Simulation summary

PBEsol gives Pt8SnGe [C2/m] a theoretical band gap of 0.00 eV.
evGW0@r²SCAN predicts that CdHg2ZnTe4 [P-4m2] has a theoretical band gap of 0.76 eV.
HSE06 gives Rb2VCl3F [Immm] (+2.4% uniaxial strain along [001], other dimensions held) (remark: not the ground state) a theoretical band gap of 3.24 eV.
HSE06 predicts that AgAlSe2 [P-4m2] (+2.4% biaxial strain in the (001) plane, other dimensions held) has a theoretical band gap of 1.66 eV. In the lab, unstrained AgAlSe2 (chalcopyrite, I-42d) shows a band gap of 2.55 eV.
HISS gives 1T-TiTe2 a theoretical band gap of 0.00 eV. Experimentally, TiTe2 (P-3m1) has a band gap of 0 eV (metallic, no gap).
evGW0@r²SCAN gives Al2S3 [Pbcn] (on the lattice of Ga2S3) a theoretical band gap of 3.95 eV. In the lab, unstrained Al2S3 (α, P61) shows a band gap of 4.1 eV (300 K).
evGW0@PBEsol predicts that Rh2As2SeS [P2_1] has a theoretical band gap of 1.70 eV.
MS1 predicts that Fr2NbOF5 [I4mm] (-3% uniaxial strain along [100]) has a theoretical band gap of 4.91 eV.
HSE06 predicts that AlZr3 [P-6m2] (on the lattice of MgZr3) has a theoretical band gap of 0.00 eV. In the lab, unstrained AlZr3 (Pm-3m) shows a band gap of 0 eV (a metal, no gap).
HSE06 predicts that RuTi3CN [Amm2] (on the lattice of HfTi3CN) has a theoretical band gap of 0.00 eV.
HSE06+D3(BJ) predicts that C2H2O4 [P21/c] (at 1 GPa) has a theoretical band gap of 5.02 eV.
mBJ predicts that SnTiO3 [P2_1/m] (-1.2% biaxial strain in the (010) plane) has a theoretical band gap of 2.14 eV. In experiments on unstrained SnTiO3 (R-3), the band gap is 1.82 eV (powder, diffuse reflectance).
r2SCAN gives CdZn2In2O6 [R3m] (+3% biaxial strain in the (11-20) plane, other dimensions held) a theoretical band gap of 0.75 eV.
HSE06 predicts that CrB2 [R-3m] has a theoretical band gap of 0.00 eV. Experiment gives CrB2 (P6/mmm) a band gap of 0 eV (a metal, no gap).
mTASK gives Tl3PO4 [P6_3] a theoretical band gap of 4.53 eV.
r²SCAN+rVV10 gives CsAuMgTe2 [Cmme] a theoretical band gap of 2.37 eV.
r2SCAN gives SnZrCl6 [R-3] (+1.6% uniaxial strain along [0001]) a theoretical band gap of 2.53 eV.
HISS predicts that YCu5As [P4/mmm] has a theoretical band gap of 0.00 eV.
B1WC predicts that MgCdZn2S4 [R3m] (-3.6% uniaxial strain along [11-20], other dimensions held) has a theoretical band gap of 2.64 eV.
vdW-DF-C09 predicts that AuGa2AlSb4 [C2/m] has a theoretical band gap of 0.00 eV.
HISS gives SiSn [Pmna] a theoretical band gap of 0.00 eV.
evGW0@PBEsol gives CsTlInNbTe4 [I222] (remark: doubtful: the step to a band edge, which was taken from another method's bands, may not hold here) a theoretical band gap of 2.05 eV.
r²SCANh gives Ga2AlB3N2P4 [Cm] (-0.75% biaxial strain in the (001) plane) a theoretical band gap of 0.97 eV.
HSE06 gives SrAg2Se2 [P-3m1] a theoretical band gap of 1.45 eV.